Calculated properties

At the PBEsol level, ordered ZnS$_{0.5}$Se$_{0.25}$Te$_{0.25}$ (P3m1) (uniaxial strain ε = +4.5% along [0001]) shows a calculated bandgap of 0.00 eV. At the PBE level, Ru$_{3}$Rh (Pm$\bar{3}$m) ((110) biaxial strain, ε = +3%) shows a calculated bandgap of 0.00 eV. At the HSE06@PBE level, InGaO$_{3}$ (C2/m) shows a calculated bandgap of 3.03 eV. Measurements on InGaO3 (C2/m) find a band gap of 3.3 eV (β-Ga2O3 type, approximate). According to r2SCAN, Sc$_{2}$Ge$_{2}$Te$_{5}$ (P$\bar{3}$m1) ((0001) biaxial strain, ε = +0.8%) has a calculated bandgap of 0.74 eV. According to HSE06@PBE, a two-dimensional crystal of ZrSSe (+0.8% equibiaxial in-plane strain) has a calculated bandgap of 1.64 eV. At the r2SCAN level, NaLiAu2Ge2 (Imm2) (+0.8% biaxial strain in the (100) plane) shows a calculated bandgap of 0.00 eV. At the PBE0 level, niobium monophosphide (I4$_{1}$md) ((001) in-plane biaxial strain of +2.25%, no out-of-plane cell relaxation) (remark: doubtful: the step to a band edge, which was taken from another method's bands, may not hold here) shows a calculated bandgap of 0.66 eV. Measurements on unstrained NbP (non-centrosymmetric tetragonal, I41md) find a band gap of 0 eV (metallic, no gap). According to r2SCAN, Hf$_{2}$TiVO$_{8}$ (Cm) ((100) biaxial strain, ε = +1%) has a calculated bandgap of 0.68 eV. According to HSE06, a two-dimensional crystal of plumbous oxide has a calculated bandgap of 3.36 eV. According to LDA, MnSnCl6 (R3) (+3% biaxial strain in the (0001) plane, other dimensions held) has a calculated bandgap of 1.12 eV. At the r2SCAN level, AuAlSe$_{2}$ (P3m1) (fixed AuGaSe$_{2}$ cell) shows a calculated bandgap of 0.00 eV. At the HSEsol level, In$_{3}$AlGa$_{2}$P$_{3}$As$_{3}$ (P31m) (P31m ordering, 33% unlike pairs) shows a calculated bandgap of 0.60 eV. At the PBEsol level, W$_{3}$GeSi$_{5}$ (Cm) (uniaxial strain ε = +1.5% along [010]) shows a calculated bandgap of 0.00 eV. According to RPBE, ε-tantalum(III) nitride (P$\bar{6}$2m) (uniaxial strain ε = +1.6% along [0001]) has a calculated bandgap of 0.00 eV. When unstrained TaN (ε, hexagonal, P-62m) is measured, the band gap is 0 eV (a metal, no gap). At the HSE06@PBE level, a two-dimensional crystal of stannous selenide shows a calculated bandgap of 1.18 eV. According to HSE06@PBE, ordered Ga$_{0.5}$Al$_{0.5}$N (P3m1) ([0001], [1$\bar{1}$00] shear strain component = +1.5%) has a calculated bandgap of 3.85 eV. At the r2SCAN level, InBNSb (P3m1) shows a calculated bandgap of 0.00 eV. According to HSE06, indium monoarsenide has a calculated bandgap of 0.37 eV. In the lab, InAs (F-43m) shows a band gap of 0.35 eV (zincblende, 298 K, direct). According to WC, lithium nickel dioxide (C2/m) ((100) biaxial strain, ε = +4.5%) has a calculated bandgap of 0.00 eV. In experiments on unstrained LiNiO2 (R-3m), the band gap is 0.4 eV (powder). At the PBEsol level, CsRbSnF$_{6}$ (P3m1) ((10$\bar{1}$0) in-plane biaxial strain of +2%, no out-of-plane cell relaxation) shows a calculated bandgap of 5.36 eV. According to MS2, ordered Mg$_{0.25}$Cd$_{0.25}$Zn$_{0.5}$O (Amm2) has a calculated bandgap of 0.76 eV. At the optB86b-vdW level, MgSO (R3m) ((0001) biaxial strain, ε = -0.8%) shows a calculated bandgap of 0.00 eV. At the TPSS level, natrite (disodium carbonate) shows a calculated bandgap of 4.65 eV. At the HSE06@PBE level, KZnLaH$_{6}$ (P3m1) shows a calculated bandgap of 2.86 eV. At the HSE06@PBE level, SbTaCl$_{8}$ (Cmmm) (P = 2 GPa) shows a calculated bandgap of 1.91 eV. According to GW (G0W0 from LDA), Cd$_{2}$ZnSe$_{3}$ (P3m1) has a calculated bandgap of 1.15 eV. When Cd2ZnSe3 (alloy, P63mc) is measured, the band gap is 1.99 eV (295 K, photoluminescence). According to HSE06, pyrargyrite (silver orthothioantimonite) (P = 1 GPa) has a calculated bandgap of 1.56 eV. In the lab, Ag3SbS3 (R3c) at ambient pressure shows a band gap of 1.91 eV (single crystal, 300 K, optical absorption edge). According to SCAN, carborundum (P3m1) has a calculated bandgap of 0.00 eV. Experimentally, SiC (4H, P63mc) has a band gap of 3.23 eV (approximate). At the PBEsol level, ordered Sn$_{0.5}$Ge$_{0.5}$ (P3m1) ((0001) in-plane biaxial strain of +2%, no out-of-plane cell relaxation) shows a calculated bandgap of 0.00 eV. At the HSE06 level, Pt$_{2}$NCl (P$\bar{4}$m2) ((001) biaxial strain, ε = +1.6%) shows a calculated bandgap of 0.00 eV. According to rSCAN, cubic perovskite rubidium trifluorocadmate has a calculated bandgap of 3.87 eV. According to PBEsol, ordered Mg$_{0.5}$Zn$_{0.5}$ (R$\bar{3}$m) (P = 5 GPa) has a calculated bandgap of 0.00 eV. Measurements on Mg0.5Zn0.5 (oP4 (AuCd type), Pmma) at ambient pressure find a band gap of 0 eV (a metal, no gap).